First-principles data

formula	space group	case	theory	volume [Å3/atom]	measured
trigonal silicon diselenide	No. 164	+2.25% equibiaxial strain in (0001)	r2SCAN+D3(BJ)	22	unstrained SiSe2 (Ibam): volume = 28.25 Å³/atom (diffraction)